According to r2SCAN meta-GGA, a neutral Au vacancy (VAu) (next to 12 Au) in CaAu7 (Fm-3m) (32-atom cell) has a near-Fermi-level density of states (DOS, window half-width ≈ 0.4 eV) of 0.332 states/eV per atom.
According to optB88-vdW, LaAu4 (I4/mmm) (remark: doubtful: it includes the strain energy of another functional's geometry) has a formation enthalpy of -0.62 eV atom⁻¹.
According to HSE06 hybrid DFT, CaIn2S4 (I422) has a V/N of 24.7 Å^3/atom. When CaIn2S4 (Fd-3m) is measured, the volume is 22.33 Å³/atom (diffraction).
At the rVV10 level, a nanosheet of Cu2MoBr6 (R-3) (2 layers) shows a work function of 5.80 eV.
At the r2SCAN meta-GGA level, ordered CaNbSn0.5Ge0.5 (Cmcm) shows an average bond length from Sn to its 9 closest atoms of 3.018 Å.
According to HSE06+BSE, a nanosheet of YHBrI (P6_3mc) (1 layer) has an EB of the lowest-lying direct exciton of 1.083 eV and a lowest bright exciton energy of 3.363 eV.
At the r2SCAN meta-GGA level, Zr2Hf4SeS (Amm2) shows a mass per unit volume of 10.65 g/cc, a mean nearest-neighbour distance of 2.723 Å, an a of 8.526 Å, a b of 3.616 Å, a c of 10.19 Å and an average bond length from S to its 9 closest atoms of 2.757 Å.
According to r2SCAN meta-GGA, Mg3SnSSe3 (Cm) has an onset energy of strong light absorption (abs. coeff. 10/μm) of 2.427 eV, a R at 589 nm of 30.92 %, a n(589 nm) of 3.505, an extinction coefficient at 589 nm of 0.009, a n(193 nm) of 1.809 and an extinction coefficient at 193 nm of 1.815.
According to DFT-LDA, a film, in (010) orientation, of Co2Ni3As2 (about 11 Å thick (on the ordered crystal's own axes)) has a near-Fermi-level density of states (DOS, window half-width ≈ 0.2 eV) of 1.101 states/eV per atom, a near-EF spin polarization of -28.30 % and a maximum local spin moment of 1.203 Bohr magnetons.
At the r²SCAN+rVV10 level, ordered Zn0.5Cd0.5SnSCl2 (C2/m) shows a mh* (harmonic average over directions) of 1.557 m₀ and an excess enthalpy over a mechanical mixture of Cmcm CdSnSCl2 and Cmcm ZnSnSCl2 of -2.645 meV/atom.
At the DFT (PBEsol) level, a neutral S vacancy (Vac_S) (site 1 of 3) in a sheet of AgP2VS6 (20-atom cell) (remark: not the ground state) shows a near-Fermi-level density of states (DOS, window half-width ≈ 0.4 eV) of 0.314 states/eV per atom, a near-EF spin polarization of 13.08 %, a net spin magnetization integrated over the cell of 2.099 Bohr magnetons and a maximum local spin moment of 1.160 Bohr magnetons.
According to DFT (PBEsol), a neutral Hf antisite on the Au site (HfAu) in Hf3IrAu2Al3 (P31m) (27-atom cell) has a near-Fermi-level density of states (DOS, window half-width ≈ 0.4 eV) of 0.570 states/eV per atom.
At the PET-OMat-S (machine-learned potential) level, Mn5ZnGa4 (P4/mmm) shows a wavenumber of the lowest-lying optical phonon at the Brillouin zone centre (negative if imaginary) of 59.79 cm⁻¹.
According to PBEsol+DMFT, Te on the S site (TeS) (next to 1 Ag, 2 Cr and 1 Ti) in AgCrTiS4 (I2_12_12_1) (1 in 16) has a largest local d moment surviving at long times in the paramagnet of 3.110 Bohr magnetons and a max. d-shell μ_inst of 3.340 Bohr magnetons.
At the HSE06 hybrid DFT level, AgAuS2 (P2_1/c) shows a formation enthalpy of -0.08 eV atom⁻¹.
According to r2SCAN meta-GGA, the (110) surface of W3GeSi5 (I4mm) (6.8 Å film) has a surface formation energy of 2.29 J m-2.
According to DFT (PBEsol), the (100) surface of BaCdBiF (P4/nmm) (6.9 Å film) has an E_vac − E_CBM of 2.74 eV.
According to r2SCAN meta-GGA, a neutral Mg antisite on the Ga site (MgGa) (site 2 of 2) in MgAg5Ga6 (C2/m) (36-atom cell, from the pure elements) has a formation energy of -0.40 eV.
According to DFT (PBEsol), the (110) facet of WPd5Cu4 (P4/mmm) (7.9 Å film) has a surface formation energy of 2.05 J m-2.
According to DFT (PBEsol), TiTaMoRh (F-43m) has an a of 6.258 Å.
At the rVV10 level, Hf2NbSe3Te3 (P1) shows a V/N of 27.7 Å^3/atom.
At the DFT (PBEsol) level, the (110) facet of Ge3C2 (Imm2) (11.4 Å film) shows an ionization potential (IP) of 4.56 eV.
According to PET-OMat-S (machine-learned potential), a neutral Al-on-Sb antisite (site 2 of 5) in Ga2Al5As2Sb5 (R3m) (42-atom cell, from the pure elements) has a formation energy of 2.14 eV.
According to DFT (PBEsol), the (10-10) surface of Mg2MnNi3 (P63/mmc) (8.4 Å film) has a mean nearest-neighbour distance of 2.469 Å, a height difference between the highest and lowest nuclei in the film of 7.025 Å and a shortest interatomic distance of 2.300 Å.
At the r2SCAN meta-GGA level, Pb on the Sb site (PbSb) in CdSb2 (P-3m1) (1 in 18) shows a substitutional energy of -0.10 eV.
According to HISS, the (110) surface of FeRh2Al3 (P4/mmm) (6.2 Å film) has a calculated E_gap of 0.00 eV.
At the DFT (PBEsol) level, a neutral Co antisite on the Pt site (CoPt) in CrCoPt2 (P4/mmm) (32-atom cell) (remark: doubtful) shows an average outward relaxation of the first-neighbor shell around the defect of -0.050 Å and a largest displacement magnitude among host-lattice atoms of 0.058 Å.
At the HSE06 hybrid DFT level, the (11-20) facet of RbTlS (P3m1) (10.7 Å film) shows a calculated E_gap of 2.23 eV.
According to DFT-LDA, Fe3As (Pm-3m) (remark: doubtful) has a bulk elastic modulus of 259 GPa.
According to HSE03, the (001) facet of GdNbO4 (gadolinium orthoniobate) (P2/c) (10.6 Å film) has an ionization potential (IP) of 8.00 eV.
According to DFT (PBEsol), P on the Se site (PSe) (4-fold site) in PbCd3Se2Te2 (Cm) (1 in 8) (remark: doubtful) has a net spin magnetization integrated over the cell of 0.333 Bohr magnetons and a maximum local spin moment of 0.063 Bohr magnetons.
According to DFT (PBEsol), CsRb2I3Br6 (C2/m) has a formation enthalpy of -1.14 eV atom⁻¹.